Q: What does DFT-r2SCAN give for ScTi8O6 [P2/c]?
A: The computed band gap is 0.00 eV.

Q: What does r²SCAN+rVV10 give for V5Te6 [C2/m] (remark: the magnetic order is undecided)?
A: The largest atomic moment is 2.49 μB and the magnetisation is 0.00 T.

Q: What does DFT-HSE06 give for Li2Ag4Be3Ge3S12 [Pc]?
A: The net moment is 0.00 μB/atom.

Q: What does r²SCAN+rVV10 give for NiHf4Te3 [P4/nmm]?
A: The energy of formation is -0.61 eV/atom.

Task: estimate the DFT-r2SCAN result for the (201) facet of Mg3Sc2GeS4 [C2/m].
Answer: surface energy 0.51 J/m2

Q: What does r²SCAN+rVV10 give for the (20-1) surface of Hf8C4N3 [C2/m]?
A: The surface energy is 2.18 J/m2.

Task: estimate the DFT-r2SCAN result for the (0001) facet of Ti3B5O [P-3m1].
Answer: work function 6.09 eV

Q: What does r²SCAN+rVV10 give for LiBaP [P63/mmc]?
A: The net moment is 0.00 μB/atom.

Task: estimate the HSE06, as a correction to r²SCAN+rVV10 result for the (0001) facet of Cs2Sr2Te3 [R-3m].
Answer: ionisation energy by HSE06 at the most stable face 1.64 eV and electron affinity by HSE06 -0.83 eV

Q: What does r²SCAN+rVV10 give for RbNbMo2Se6 [P-62m]?
A: The density is 5.37 g/cm³, the energy above competing phases is -26 meV/atom and the cohesive energy is 4.58 eV/atom.

Q: What does DFT-r2SCAN give for the (001) facet of KGd2Ru8Si4As4 [P4/mmm]?
A: The surface energy is 0.18 J/m2.

Q: What does DFT-r2SCAN give for the (111) facet of CaNiAs2 [Cmcm] (nonmagnetic calculation)?
A: The surface energy is 0.70 J/m2.

Q: What does DFT-r2SCAN give for a neutral Sc vacancy defect in Sc3Hf4Co6 [P4/m] (scandium chemical potential at its upper limit)?
A: The defect formation energy is -0.10 eV.

Task: estimate the r²SCAN+rVV10 result for AlB2-type YB2 [P6/mmm].
Answer: density 5.06 g/cm³, energy above competing phases -20 meV/atom, cohesive energy 6.30 eV/atom and states at Fermi level 0.29 per eV per atom
When it is measured, the density is 5.07 g/cm³ (AlB2 type, X-ray density).

Task: estimate the r²SCAN+rVV10 result for SrLaInS4 [Pnma].
Answer: bulk modulus 65 GPa

Q: What does DFT-r2SCAN give for CuAl2-type FeSn2?
A: The volume is 19.2 Å³/atom.
Experimentally, FeSn2 (I4/mcm) has a volume of 18.92 Å³/atom (295 K, diffraction).

Task: estimate the DFT-r2SCAN result for ThZrO4 [Fd-3m].
Answer: net moment 0.00 μB/atom

Task: estimate the DFT-r2SCAN result for the (011) facet of LiCa7Mg16F48 [P1] (remark: perhaps lowered by a distortion).
Answer: surface energy 0.75 J/m2

Q: What does r²SCAN+D4 give for Y2Cu2O2(OH)SeS [P-3m1]?
A: The density is 5.12 g/cm³ and the states at Fermi level is 0.269 per eV per atom.

Q: What does r²SCAN+rVV10 give for GeSbTe3 [R-3m] (nonmagnetic calculation)?
A: The density is 6.38 g/cm³, the cohesive energy is 2.94 eV/atom and the states at Fermi level is 0.528 per eV per atom.

Q: What does r²SCAN+rVV10 give for Cs3BiS4 [Pnma]?
A: The shear modulus is 8 GPa and the Young's modulus is 20 GPa.

Q: What does r²SCANh give for thortveitite-type Zn2V2O7?
A: The volume is 12.1 Å³/atom.
In the lab, it shows a volume of 12.71 Å³/atom (diffraction).

Task: estimate the DFT-r2SCAN result for ordered In0.5Al0.5P [Cm].
Answer: bulk modulus 78 GPa

Task: estimate the DFT-r2SCAN result for TiFeIr2 [Fm-3m].
Answer: energy of formation -0.55 eV/atom

Q: What does DFT-r2SCAN give for Ni3In2Sb [P6/mmm]?
A: The shear modulus is 48 GPa and the Young's modulus is 127 GPa.

Q: What does r²SCAN+U give for Pb2Y2Bi4O11 [P1]?
A: The volume is 17.8 Å³/atom.

Q: What does r²SCAN+rVV10 give for the (001) facet of SrSnSe2 [C2/m]?
A: The surface energy is 0.42 J/m2.

Q: What does HSEsol give for BaLu2Te4 [Pnma]?
A: The computed least direct gap is 1.21 eV, the computed band gap with spin-orbit coupling is 0.95 eV, the density is 7.09 g/cm³ and the energy above competing phases is -43 meV/atom.

Q: What does DFT-r2SCAN give for the (100) facet of Ca2LaYGa2O8 [Pmc21]?
A: The surface energy is 1.20 J/m2.

Q: What does DFT-r2SCAN give for SrLaPt6P2 [P4mm]?
A: The density is 13.24 g/cm³, the energy above competing phases is 46 meV/atom, the cohesive energy is 5.66 eV/atom and the states at Fermi level is 0.58 per eV per atom.

Q: What does DFT-r2SCAN give for SrBeGe [P63/mmc]?
A: The shear modulus is 49 GPa and the Young's modulus is 114 GPa.

Q: What does r²SCAN+U give for Y18FeMo5O36 [P-3]?
A: The bulk modulus is 159 GPa.